Computed values

| compound | symmetry | case | functional | remark | result | lab value |
|---|---|---|---|---|---|---|
| Ga₁₅InLa₁₆O₄₈ | R3̄, no. 148 | - | HSE06 | - | formation energy -2.8 eV per atom | - |
| Zr4BN | Imma | - | RPBE | −0.92 eV on another face | adsorption energy of H by RPBE -1.228 eV | - |
| Hf4TaN4 | I4/m | interstitial C | r²SCAN | - | binding energy of one added C atom 1.61 eV; volume that one added C atom takes up 3.0 Å³; change of the cell's net moment with one C atom added 0.00 μB | - |
| iridium oxide | P4₂/mnm, no. 136 | - | r²SCAN | - | volume 11 Å³ per atom | volume = 10.68 Å³/atom (diffraction) |
| Hf₃NSc | Pm3̄m, no. 221 | - | RPA on RPBE's orbitals, for r2SCAN's lowest face | - | surface energy by the RPA 1.83 J/m² | - |
| MgHgSnSe4 | I-4 | - | r2SCAN+rVV10 | - | volume 28 Å³ per atom | - |
| delafossite CuInO2 | R-3m | - | the study of doping limits (r2SCAN, against HSE06's band edges) | - | p-type doping limit above the valence-band top -0.41 eV | - |
| Ge₇In₁₆MgTe₃₂(101) slab | I4̄, no. 82 | - | r²SCAN | - | surface energy 0.2 J/m² | - |